Calculated properties

HSE06@PBE run on HgZn3S4 (Cm), (010) surface, 7.9 Å film finished: VBM depth below vacuum = 6.80 eV
GGA-PBEsol run on LaCuSi (P63/mmc), Sn substituting for Si, 1 in 8 finished: energy of substitution = 0.24 eV
PBE+D3(BJ) run on HfZr2TaS8 (P2) finished: lattice parameter a = 5.743 Å, cell length b = 7.077 Å, cell parameter along the c axis = 6.128 Å, mass density = 5.322 g/cm^3, average distance from each atom to its closest neighbor = 2.496 Å, angle between the a and c axes of the conventional cell = 90.03 °
GGA-PBE run on W-Al compound WAl₁₂ (Im-3), (001)-oriented surface, 11.4 Å film finished: surface energy σ = 1.19 J/m²
r²SCAN run on ThGeSe (I4/mmm), V_{Th}⁰ defect, 30-atom cell, from the pure elements (remark: doubtful) finished: E_f = 5.33 eV
GGA-PBEsol run on Hf₄Zr₂C₅N (Cm) finished: density of states within about 0.4 eV of the Fermi energy = 0.162 states/eV per atom, E_mix (ref. Hf₂ZrN₃ and Hf₂ZrC₃, both C2/m) = -31.32 meV/atom
GGA-PBEsol run on HfO2 (P42/nmc) finished: volume = 10.9 Å^3/atom [observed: HfO2 (P21/c): volume 11.53 Å³/atom (diffraction)]
GGA-PBE run on yttrium aluminum nitride YAl₃N₄ (P3m1), S_{N} defect (site 2 of 4), 1 in 16 finished: energy of substitution = 2.17 eV
r²SCAN run on Ti-Pb compound Ti₃Pb, (0001) thin film, about 10 Å thick (remark: doubtful: a missing or small moment may come from starting with too little spin, or none) finished: density of states within about 0.2 eV of the Fermi energy = 1.428 states/eV per atom
GGA-PBE run on sodium lanthanum oxide NaLaO₂ (I4₁/amd), (001)-oriented surface, 11.4 Å film finished: electron affinity = 1.04 eV
rev-vdW-DF2 run on rhenium silver chloride ReAg₂Cl₆ (R-3), 2D form, 1 layer finished: electron affinity = 5.73 eV
GGA-PBEsol run on Ge₃C (P-4m2) finished: volume = 16.9 Å^3/atom
PBE+D3(BJ) run on Sc₂Bi₂As₃I₃ (C2/m) finished: volume = 29.0 Å^3/atom
r2SCAN+rVV10 run on vanadium hafnium sulfide VHfS₄ (P2/m), 2D form, 1 layer (remark: doubtful: it includes the strain energy of another functional's geometry) finished: formation energy = -1.36 eV/atom
PW91 run on InTe (Fm-3m) finished: density of states within about 0.2 eV of the Fermi energy = 0.501 states/eV per atom, average Fermi velocity = 9.288 10⁵ m/s
GGA-PBE run on palladium nickel silicide PdNi₃Si₄ (Pm), Fe_{Ni} defect (site 3 of 3), 1 in 12 finished: density of states within about 0.4 eV of the Fermi energy = 0.296 states/eV per atom